Calculated properties

- tetragonal EuCo₂Ge₂ (I4/mmm, tetragonal): DFT (PBEsol) volume 15.9 Å3/atom
- SrCa2Ga (P4/mmm): OFR2 formation enthalpy -0.20 eV/atom
- α-Mg₂C₃: BEEF-vdW theoretical band-gap energy 1.79 eV
- Dy2ScInO (P4/mmm): DFT (PBEsol) net magnetization 1.79 μB per atom
- tetragonal BaCu₂AlS₄ (I4̄2m, tetragonal): DFT (PBEsol) average DOS within approximately ±0.2 eV of the Fermi level 0.458 states/eV per atom, G_VRH 22.81 GPa, E_VRH 61.49 GPa, Poisson's ratio νH in the Hill approximation 0.348, isotropic aggregate VP 4.767 km s⁻¹, S-wave velocity of the polycrystalline material 2.302 km s⁻¹
- tetragonal ordered Sr₀.₅Ca₀.₅ZnCl₄ (I4̄, tetragonal), +5.4% shear deformation between [001] and [110]: DFT (PBEsol) static relative permittivity 9.6
- rock-salt GaTe (Fm3̄m, cubic), +4.5% shear deformation between [001] and [110]: HISS (remark: without LO-TO splitting) ω_max(Γ) 70 cm⁻¹ [measured: unstrained GaTe (C2/m): highest zone-centre phonon 284 cm⁻¹ (Raman scattering)]
- cubic spinel CdIn₂O₄: r2SCAN+rVV10 volume 13.8 Å3/atom [measured: volume 13.75 Å³/atom (diffraction)]
- wurtzite GaSb: r2SCAN meta-GGA theoretical minimum direct energy gap 0.389 eV [measured: GaSb (P63mc): band gap 0.84 eV (nanostructure, monochromated valence EELS onset)]
- rhombohedral CaMgTe₂ (R3̄m, rhombohedral), ε_biax = -3.6% in the (0001) plane: ωB97X theoretical band-gap energy 6.38 eV
- trigonal CaMg₅As₄ (P3̄m1, trigonal): MS1 reciprocal of the direction-averaged inverse hole effective mass 0.266 m0
- tetragonal Ag₂GaBO₄ (I4̄, tetragonal), ε_biax = +1.5% in the (001) plane: r2SCAN meta-GGA E_strain 1.792 meV/atom, average of the two in-plane principal stresses (tension taken as positive) 1.657 GPa
- tetragonal Sc₂AuIn (P4/mmm, tetragonal), 0.5 GPa: SCAN volume 20.5 Å3/atom
- orthorhombic CuNiO₂ (Pmmm, orthorhombic): DFT (PBEsol) volume 8.9 Å3/atom
- monoclinic ordered K₁.₅Rb₀.₅GeAs₂ (Cm, monoclinic): PET-MAD-S 1.6 (machine-learned potential) S-wave velocity of the polycrystalline material 1.763 km s⁻¹, elastic Debye temperature θD 184.9 K
- WC-type RuB, ε_biax = +1% in the (101̄0) plane: HSE06 hybrid DFT average DOS within approximately ±0.2 eV of the Fermi level 0.202 states/eV per atom, ⟨vF⟩ 8.710 10⁵ m/s, E_strain 4.505 meV/atom, average of the two in-plane principal stresses (tension taken as positive) 7.275 GPa
- monoclinic BaGaH₅ (P2₁, monoclinic): DFT (PBEsol) volume 13.2 Å3/atom
- tetragonal MnSb₂ (I4/mcm, tetragonal): PET-OMat-S (machine-learned potential) incompressibility 26 GPa
- BaPdInZn2 (I4mm): SG4 volume 22.9 Å3/atom
- orthorhombic ordered BaMgSe₀.₅S₁.₅ (Pmm2, orthorhombic): r2SCAN meta-GGA a-axis length 4.286 angstrom, lattice parameter b 5.091 angstrom, cell parameter along the c axis 9.631 angstrom, density ρ 3.938 g/cm3, avg. NN distance rNN 2.690 angstrom, average distance d_avg from Ba to the 7 nearest atoms 3.311 angstrom
- hexagonal TiSiC₂ (P6₃mc, hexagonal): PET-OMAD-S+D3(BJ) (machine-learned potential) (remark: without LO-TO splitting) ω_max(Γ) 806 cm⁻¹
- EuGe2-type BaSi₂, 6 GPa: DFT (PBEsol) volume 22.4 Å3/atom [measured: BaSi2 (P-3m1) at ambient pressure: volume 25.20 Å³/atom (diffraction)]
- NaLiBeS2 (Ima2): DFT (PBEsol) (remark: doubtful: the cell and its end members may not have kept one structure) ΔH_mix relative to Na₂BeS₂ (Ibam) and Li₂BeS₂ (Ibam) 25.30 meV/atom
- orthorhombic W₂VSi₆ (C222, orthorhombic): PET-OMat-S (machine-learned potential) lowest ω_opt(Γ) (< 0 if imaginary) 143.8 cm⁻¹
- La4SnPb3O4 (I4mm): BEEF-vdW formation enthalpy -2.19 eV/atom
- rhombohedral RbAg₂RhF₆ (R3̄, rhombohedral): DFT (PBEsol) (remark: without LO-TO splitting) ω_max(Γ) 501 cm⁻¹
- Sc6InBi2S3 (C2/m): r2SCAN meta-GGA lowest ω_opt(Γ) (< 0 if imaginary) 37.18 cm⁻¹
- rhombohedral Nb₂V₃Fe (R3̄m, rhombohedral), ε_biax = -1.5% in the (0001) plane: HSE06 hybrid DFT theoretical band-gap energy 0.00 eV
- hexagonal Hf₂S (P6₃/mmc, hexagonal), ε_biax = -1.2% in the (101̄0) plane: rSCAN (remark: doubtful) average DOS within approximately ±0.2 eV of the Fermi level 0.387 states/eV per atom
- rhombohedral CdPbS₂ (R3m, rhombohedral): r2SCAN meta-GGA lowest ω_opt(Γ) (< 0 if imaginary) -26.61 cm⁻¹
- orthorhombic Ti₃Ta₂Zn (Cmmm, orthorhombic): SG4 (remark: doubtful: it includes the strain energy of another functional's geometry) formation enthalpy 0.01 eV/atom
- GaAl2AsBi2 (P3m1): r2SCAN meta-GGA (remark: doubtful) lattice thermal conductivity parallel to c (300 K) 5.188 W/(m·K)